{"formula": "Ga2O3", "sg": "R-3m", "xc": "HSE06", "theoretical bandgap energy [eV]": 4.25, "experiment": "Ga2O3 (beta, monoclinic, C2/m): band gap = 4.6 eV (powder, 300 K, diffuse reflectance)"}
{"formula": "Pt6Al3Ge2Si", "sg": "P21", "case": "(100) facet", "xc": "the study of adsorption in BEEF-vdW (on RPBE's structures)", "BEEF-vdW error estimate for E_ads(H) [eV]": 0.09, "BEEF-vdW ensemble standard deviation of the CO adsorption energy [eV]": 0.10, "σ_BEEF-vdW(ΔE_ads(H) − ΔE_ads(CO)) [eV]": 0.07}
{"formula": "BeGaSiBN4", "sg": "I-4", "case": "(110) facet", "xc": "r2SCAN", "VBM depth below vacuum [eV]": 5.70}
{"formula": "KNi3In4", "sg": "R-3m", "xc": "r2SCAN+rVV10", "G-modulus [GPa]": 25, "Young's modulus [GPa]": 63}
{"formula": "Cd4ZnO5", "sg": "Cmc21", "xc": "HSE06", "theoretical bandgap energy [eV]": 0.93, "experiment": "Cd0.8Zn0.2O (alloy, Fm-3m): optical gap = 2.52 eV (film, Optical gap)"}
{"formula": "La3Al5O12", "sg": "Ia-3d", "case": "(110) surface", "xc": "r2SCAN", "γ_surf [J/m2]": 1.27}
{"formula": "Rb3Ca2Cl7", "sg": "I4/mmm", "xc": "r2SCAN+rVV10", "enthalpy of formation [eV/atom]": -2.57}
{"formula": "NaLiTlMgSbSe4", "sg": "R3m", "xc": "r2SCAN", "cell volume per atom [A^3/atom]": 25.4}
{"formula": "WMoS4", "sg": "Amm2", "case": "(100) facet", "xc": "band alignment (HSE06, as a correction to r2SCAN+rVV10)", "HSE06 minimum band offset relative to rutile TiO2 [eV]": -2.69, "hole barrier height from rutile TiO2 (HSE06) [eV]": -2.69, "HSE06 conduction band offset at the most stable surface relative to rutile TiO2 [eV]": 0.77}
{"formula": "NiRh2O4", "sg": "Imma", "case": "(001) facet, on: cation", "xc": "r2SCAN+U", "energy of adsorption of H2O at a metal or metalloid ion site [eV]": -1.33, "energy of adsorption of NH3 at a metal or metalloid ion site [eV]": -1.78, "H2O adsorption energy minus NH3 adsorption energy on a metal/metalloid cation [eV]": 0.45}
{"formula": "ZnIn2SnN4", "sg": "I-42m", "case": "(102) facet", "xc": "r2SCAN+rVV10", "γ_surf [J/m2]": 1.82}
{"formula": "Zn11Fe6Ti6O32", "sg": "R32", "xc": "r2SCAN+U", "cell volume per atom [A^3/atom]": 10.9}
{"formula": "HfGe2O6", "sg": "P42/mnm", "xc": "r2SCAN", "G-modulus [GPa]": 128, "Young's modulus [GPa]": 326}
{"formula": "BN", "sg": "P63mc", "case": "start: r²SCAN", "xc": "GW (G0W0@r2SCAN)", "theoretical bandgap energy [eV]": 7.73, "experiment": "BN (hexagonal, P63/mmc): band gap = 6.4 eV (approximate)"}
{"formula": "Y3Bi5O12", "sg": "I-43m", "xc": "HSE06", "theoretical direct gap E_g^dir [eV]": 3.89}
{"formula": "SmCo2Si2", "sg": "I4/mmm", "xc": "r2SCAN, from the Fermi surface", "mean free-carrier plasma frequency ω_pl [eV]": 4.07}
{"formula": "Pb2(BF4)F3", "sg": "P-1", "case": "(001) facet", "xc": "r2SCAN+rVV10", "VBM depth below vacuum [eV]": 8.95}
{"formula": "Y2Zr2O7 pyrochlore", "xc": "r2SCAN+rVV10", "magnetization M [μ_B/atom]": 0.00}
{"formula": "Ta18Ru7", "sg": "I4/mmm", "xc": "r2SCAN", "cell volume per atom [A^3/atom]": 16.7}
{"formula": "Ba2Nb7O10", "sg": "I4/mmm", "xc": "r2SCAN", "K_0 [GPa]": 182}
{"formula": "LiIn2AsTeSe", "sg": "P-4m2", "xc": "r2SCAN+rVV10", "magnetization M [μ_B/atom]": 0.00}
{"formula": "Ca2Pd2Sb", "sg": "Fdd2", "xc": "r2SCAN", "K_0 [GPa]": 65}
{"formula": "Zr2Pb", "sg": "P63/mmc", "case": "oxygen interstitial", "xc": "r2SCAN", "Δμ_tot of the cell upon incorporation of a single O atom [μ_B]": 0.69}
{"formula": "Zr4TlC2", "sg": "P63/mmc", "case": "(10-13) facet", "xc": "r2SCAN", "workfunction [eV]": 3.25}
{"formula": "Al3GeSeS", "sg": "P3m1", "case": "(0001) facet", "xc": "r2SCAN", "γ_surf [J/m2]": 0.03}
{"formula": "Te4S2O13", "sg": "Pm", "xc": "r2SCAN+D4", "K_0 [GPa]": 31}
{"formula": "KVO2(OH)2", "sg": "Fdd2", "xc": "GW (G0W0@r2SCAN)", "theoretical bandgap energy [eV]": 6.99}
{"formula": "PbNb2O6", "sg": "R3m", "case": "(01-12) facet", "xc": "PBEsol", "γ_surf [J/m2]": 0.68}
{"formula": "Al4SeS3", "sg": "P63/mmc", "xc": "r2SCAN+rVV10", "cell volume per atom [A^3/atom]": 22.7}
{"formula": "TiAs", "sg": "P63/mmc", "case": "(10-12) facet", "xc": "r2SCAN", "γ_surf [J/m2]": 1.37}
{"formula": "Li7Ti16N24", "sg": "Cmmm", "xc": "r2SCAN", "magnetization M [μ_B/atom]": 0.00}
{"formula": "Rb2PdAu2", "sg": "Cmce", "xc": "r2SCAN+rVV10", "cell volume per atom [A^3/atom]": 27.5}